PBE gives cadmium hafnate (CdHfO$_3$) (Cm, No. 8) an a of 13.88 Å, a unit-cell parameter b of 3.305 Å and a cell length c of 5.621 Å. PBEsol predicts that GaInSc$_2$N$_4$ (P2$_1$/m, No. 11) has a formation energy of -0.97 eV atom⁻¹. PET-MAD-S 1.6 (machine-learned potential) predicts that the (11-20) surface of MoP (P-6m2) (6.5 Å film) has a surface formation energy of 2.51 J m-2. AM05 predicts that a (111)-oriented film of FeNi$_3$ (about 8 Å thick, with Pd for the outermost Ni) has a total magnetic moment per atom of 1.07 μB/atom. MEAM (force field) gives the (110) surface of B2 PdAl (Pm-3m) (8.7 Å film) a surface formation energy of 1.46 J m-2. revPBE+D3(BJ) predicts that the (111) surface of NaPb3 (Pm-3m) (8.4 Å film) has a density of states N(E) averaged over approximately E$_F$ ± 0.2 eV of 0.306 states/eV per atom. PBEsol predicts that InAgSSe (R3m, No. 160) has an a of 3.848 Å, a cell length c of 19.07 Å, a mass per unit volume of 6.800 g/cm^3, a mean NN distance of 2.706 Å and a minimum nearest-neighbour distance of 2.675 Å. PBEsol gives Fe$_4$Li$_4$S$_4$TeSe$_3$ (P3m1, No. 156) a density of states N(E) averaged over approximately E$_F$ ± 0.4 eV of 0.624 states/eV per atom. MEAM (force field) predicts that alpha-iron has a G$_{Hill}$ of 86.21 GPa, a Young's modulus E in the Hill approximation of 221.9 GPa, an elastic stiffness constant C$_{11}$ of 242.3 GPa, an elastic stiffness constant C$_{12}$ of 139.0 GPa, an elastic stiffness constant C$_{44}$ of 121.5 GPa and a Voigt-Reuss-Hill Poisson ratio ν$_{VRH}$ of 0.287. Experiment gives it a shear modulus of 81.6 GPa (293 K), a Young's modulus of 210 GPa (welded), a C11 of 230 GPa (single crystal, 300 K), a C12 of 141 GPa (α, single crystal), a C44 of 116 GPa (α (ferrite), single crystal) and a Poisson's ratio of 0.291 (bcc). HSE06 predicts that a (11$\bar{2}$0)-oriented Cd$_2$SeTe surface (P3m1, No. 156) (9.1 Å film) has a valence band maximum below the vacuum level of 6.12 eV. r2SCAN predicts that a (010)-oriented Ga$_3$Sb$_2$P surface (Imm2, No. 44) (6.2 Å film) has a surface formation energy of 0.63 J m-2. r2SCAN gives Si$_3$C (Imm2, No. 44) an a of 3.398 Å, a unit-cell parameter b of 11.55 Å and a cell length c of 6.061 Å. BLYP+D3(BJ) gives BiSbSeTe$_2$ (C2/m, No. 12) a computed smallest direct gap of 0.219 eV. PET-OMat-S (machine-learned potential) gives CrMoSi$_2$ (P2$_1$, No. 4) an average volume per atom of 13.4 Å³ per atom. PBE predicts that β-Li3PO4 (Pmn21) has a formation energy of -2.44 eV atom⁻¹. Measurements on it find a formation enthalpy of -2096 kJ/mol (powder, 298.15 K, evaluated thermochemical data). LDA predicts that a 2D sheet of SnZrSe$_4$ (P2/m, No. 10) (2 layers) has a vacuum work function of 5.97 eV. HSE03 predicts that a 2D sheet of 1T-tin diselenide (P$\bar{3}$m1, No. 164) (2 layers) has a conduction band minimum below the vacuum level of 5.22 eV. In experiments on SnSe2 (P-3m1), the electron affinity is 5.18 eV (n-type). LDA gives Ni substituting for Ir in Ti2Ru2IrRhAl2 (I4mm) (1 in 4) (remark: doubtful: it includes the strain energy of another functional's geometry) a substitution energy of 1.11 eV. r2SCAN predicts that W substituting for Ta (site 1 of 3) in Zr2Ta5C7 (P-1) (1 in 10) has a density of states N(E) averaged over approximately E$_F$ ± 0.4 eV of 0.289 states/eV per atom. r2SCAN gives a neutral zinc-site vacancy in ZnAgPt$_2$ (Pmmm, No. 47) (under +1% of biaxial strain in the (100) plane ({100} on the underlying tetragonal axes), 32-atom cell) a density of states N(E) averaged over approximately E$_F$ ± 0.4 eV of 0.402 states/eV per atom. PBE+D3(BJ) gives a sheet of HfSn3Se8 (P2/m) (1 layer) a conduction band minimum below the vacuum level of 5.75 eV. r2SCAN gives a neutral oxygen-site vacancy (next to 2 Zr) in PZT 50/50 (Pb$_2$ZrTiO$_6$) (Pmm2, No. 25) (30-atom cell, from the pure elements) (remark: doubtful: it includes the strain energy of another functional's geometry) a formation energy of 5.52 eV. SevenNet-l3i5 (machine-learned potential) predicts that the (100) surface of In2AlN3 (Cmc21) (15.3 Å film) has a surface formation energy of 1.31 J m-2. LDA predicts that a (010)-oriented Ti$_2$N$_2$O surface (Cmc2$_1$, No. 36) (12.0 Å film) has a valence band maximum below the vacuum level of 4.86 eV. HSE06 predicts that IGZO (InGaZnO$_4$) (R3m, No. 160) has a computed E$_g$ of 3.10 eV. In experiments on InGaZnO4 (R-3m), the band gap is 3.27 eV (powder, optical gap). HSEsol gives beta-bismuth tetratitanate a computed largest energy gap near the Fermi level of 3.447 eV and a computed highest occupied to lowest unoccupied eigenvalue gap of 3.447 eV. Experimentally, Bi2Ti4O11 (monoclinic, C2/c) has an optical gap of 3.24 eV (powder, UV-Vis diffuse reflectance). SevenNet-l3i5 (machine-learned potential) predicts that Bi$_2$GaIn (P4$_2$/nmc, No. 137) has a bulk modulus B of 28 GPa. PBE predicts that PdPtSbSn (P3m1, No. 156) has a computed E$_g$ of 0.00 eV. PBEsol predicts that palladium incorporated on the copper sublattice in cuprite (copper(I) oxide) (1 in 32) (remark: doubtful: it includes the strain energy of another functional's geometry) has a substitution energy of 0.48 eV. PET-OMat-S (machine-learned potential) predicts that VTiSi$_4$ (Amm2, No. 38) (remark: without LO-TO splitting) has a highest Γ-point phonon frequency of 454 cm⁻¹. PBEsol predicts that a (110)-oriented 3C-silicon carbide surface (F$\bar{4}$3m, No. 216) (9.3 Å film, hydrogen-capped) has a computed E$_g$ of 1.90 eV. In the lab, bulk SiC (3C, F-43m) shows a band gap of 2.2 eV (298 K). PBE predicts that a (11$\bar{2}$0)-oriented MoTiCS surface (P$\bar{6}$m2, No. 187) (8.0 Å film) has a vacuum work function of 4.65 eV.